Within PBEsol, Al1 Pt1 Ti1 (P63/mmc) (remark: without LO-TO splitting) is found to have a top optical phonon of 342 cm-1. Se4 Tl2 Zn1 (I-42m) was studied in r2SCAN (remark: without LO-TO splitting), where its top optical phonon equals 201 cm-1. Within r2SCAN, O3 Ru1 Ti1 (R-3) (remark: without LO-TO splitting) is found to have a top optical phonon of 620 cm-1. Within PBEsol, Al1 In2 O6 Sc1 (R-3) (remark: without LO-TO splitting) is found to have a top optical phonon of 665 cm-1. Within PBEsol, geikielite (MgTiO3) (R-3) (+3% biaxial strain in the (11-20) plane, other dimensions held) (remark: without LO-TO splitting) is found to have a top optical phonon of 672 cm-1. As measured, unstrained MgTiO3 (R-3) has a highest zone-centre phonon of 714 cm⁻¹ (powder, 293 K, Raman spectroscopy). Au1 In1 Pt2 (P4/mmm) was studied in LDA (remark: without LO-TO splitting), where its top optical phonon equals 191 cm-1. Within PBEsol, Cd2 Mg1 O4 Zn1 (R3m) (+3.6% shear strain between [0001] and [11-20]) (remark: without LO-TO splitting) is found to have a top optical phonon of 588 cm-1. Within r2SCAN, LaRu2GeP (I4mm) (-1% biaxial strain in the (001) plane) (remark: without LO-TO splitting) is found to have a top optical phonon of 370 cm-1. Al3 B2 P4 Sb1 (R3m) (on the lattice of Al3B2As4Sb) was studied in PBEsol (remark: without LO-TO splitting), where its top optical phonon equals 675 cm-1. N1 Sc2 (P-3m1) was studied in HSE06 (remark: without LO-TO splitting), where its top optical phonon equals 454 cm-1. Mg2 O3 Zn1 (I4/mmm) (+2.4% uniaxial strain along [110]) was studied in PBEsol (remark: without LO-TO splitting), where its top optical phonon equals 560 cm-1. Within PBEsol, Ge1 Mo2 Si1 (Cmmm) (remark: without LO-TO splitting) is found to have a top optical phonon of 402 cm-1. Bi2 Cs1 F7 (Cmmm) (-0.75% uniaxial strain along [001]) was studied in r2SCAN (remark: without LO-TO splitting), where its top optical phonon equals 449 cm-1. Ga2 S1 Te2 (I41md) was studied in LDA (remark: without LO-TO splitting), where its top optical phonon equals 373 cm-1. Within PET-OMAD-S (machine-learned potential), Zr2InN (P63/mmc) (-1% biaxial strain in the (11-20) plane) (remark: without LO-TO splitting) is found to have a top optical phonon of 537 cm-1. O4 Sr1 W1 (R-3m) was studied in PBEsol (remark: without LO-TO splitting), where its top optical phonon equals 814 cm-1. In experiments on O4 Sr1 W1 (I41/a), the highest zone-centre phonon is 921 cm⁻¹ (room-temperature Raman scattering). Pt2 S6 Se1 Te1 V2 (Cm) was studied in rVV10 (remark: without LO-TO splitting), where its top optical phonon equals 416 cm-1. Within PBEsol, Be2 Hg4 Se5 Te1 (Cm) (remark: without LO-TO splitting) is found to have a top optical phonon of 492 cm-1. Cd4 Hg1 Se5 (I-4) was studied in PBEsol (remark: without LO-TO splitting), where its top optical phonon equals 190 cm-1. Within PET-OMat-S (machine-learned potential), Ba4 Li1 Zn1 (P4/mmm) (remark: without LO-TO splitting) is found to have a top optical phonon of 212 cm-1. Within PBEsol, FeCu4S4 (I-42m) (at 4.5 GPa) (remark: without LO-TO splitting) is found to have a top optical phonon of 405 cm-1. MgAg2SiS4 (P-42m) was studied in PET-OMat-S (machine-learned potential) (remark: without LO-TO splitting), where its top optical phonon equals 479 cm-1. Ag1 Cl4 Cs5 (I4/mmm) was studied in PET-MAD-S 1.6 (machine-learned potential) (remark: without LO-TO splitting), where its top optical phonon equals 140 cm-1. Within rVV10, S2 Se4 Ti2 Zr1 (C2/m) (remark: without LO-TO splitting) is found to have a top optical phonon of 326 cm-1. ζ′-Au5Sn (+1.5% uniaxial strain along [0001], other dimensions held) was studied in CHGNet 0.3.0 (machine-learned potential) (remark: without LO-TO splitting), where its top optical phonon equals 56 cm-1. CaPdZnGe (R3m) was studied in PBEsol (remark: without LO-TO splitting), where its top optical phonon equals 224 cm-1. Si1 Te2 (Ibam) (+1.5% biaxial strain in the (001) plane) was studied in r2SCAN+D3(BJ) (remark: without LO-TO splitting), where its top optical phonon equals 414 cm-1. Within PET-OMat-S (machine-learned potential), Li3BN2 (P42/mnm) (remark: without LO-TO splitting) is found to have a top optical phonon of 1683 cm-1. Within r2SCAN+D3(BJ), MgAl2O4 spinel (-1.2% uniaxial strain along [111]) (remark: without LO-TO splitting) is found to have a top optical phonon of 784 cm-1. In experiments on unstrained MgAl2O4 (cubic spinel, Fd-3m), the highest zone-centre phonon is 782 cm⁻¹ (single crystal, Raman spectroscopy). Within r2SCAN+D3(BJ), S1 Se1 Te2 Zr2 (P3m1) (+0.8% uniaxial strain along [11-20]) (remark: without LO-TO splitting) is found to have a top optical phonon of 310 cm-1. Au1 In1 Pd2 (P4/mmm) was studied in PBEsol (remark: without LO-TO splitting), where its top optical phonon equals 187 cm-1. Hf2ZrCN2 (P3m1) (-1.5% uniaxial strain along [11-20]) was studied in SevenNet-l3i5 (machine-learned potential) (remark: without LO-TO splitting), where its top optical phonon equals 548 cm-1.